Computed values

crystal, space group, case, method, remark, volume [Å³/atom], measured
Na2La4Ta2S11O, P1, -, PET-OMat-S (machine-learned potential), -, 23.0, -
Ca3BiBrCl2, "P4/mmm, no. 123", -, HSE06, -, 32.1, -
ordered PdIn0.5Ga0.5, "P4/mmm, no. 123", -, r2SCAN, -, 16.0, -
Ti2MoAl, "P42/mmc, no. 131", -, PBEsol, -, 15.6, -
AlCo2Ni, "P4/mmm, no. 123", -, MACE-MPA-0 (machine-learned potential), -, 11.3, -
Al3GaSnSb2Te, "Cm, no. 8", -, PBEsol0+SOC, -, 28.9, -
PtTe5, "P2/m, no. 10", -, PBEsol, -, 28.2, -
Ti5S4, "I4/m, no. 87", -, SOGGA, -, 15.7, -
GdCo2Ge2, "I4/mmm, no. 139", -, r2SCAN, not the ground state, 15.7, -
GaBP2, "Cm, no. 8", -, GAM, -, 15.8, -
ordered BaZn0.5Cd0.5, "Fm-3m, no. 225", -, r2SCAN, -, 36.1, -
Bi2In2S5O, "P1, no. 1", -, r2SCAN+SOC, -, 23.5, -
OsCu5, "Cmmm, no. 65", -, HSE06, -, 12.3, -
ordered HgTe0.25S0.75, "P-43m, no. 215", -, SOGGA11, -, 31.1, -
silver aluminum disulfide (AgAlS2), "P3m1, no. 156", -, WC, -, 18.1, volume 18.14 Å³/atom (diffraction)
Cs3YNb2O8, "P-3m1, no. 164", -, r2SCAN+D3(BJ), -, 20.2, -
In6BP4As3, R3m, -, PET-OMat-S (machine-learned potential), -, 25.6, -
ZrTiPd2Si4, "P4mm, no. 99", -, r2SCAN+SOC, -, 15.5, -
LaY2NC2, "P-3m1, no. 164", -, PET-OMAD-S (machine-learned potential), -, 16.5, -
Al4N3P, "Pm, no. 6", -, PET-MAD-S 1.6+D3(BJ) (machine-learned potential), -, 12.4, -
Cu2Sb-type MnAlGe, P4/nmm, +2% biaxial strain in the (110) plane, HSE12, doubtful, 17.5, unstrained MnAlGe (P4/nmm): volume 15.15 Å³/atom (diffraction)
Au2AgAl, R-3m, -, r2SCAN+D3(BJ), -, 16.8, -
BAl4As5, "I-4, no. 82", -, r2SCAN, -, 20.8, -
GaSb2O4Br, "P4/mmm, no. 123", -, MACE-MPA-0 (machine-learned potential), -, 15.3, -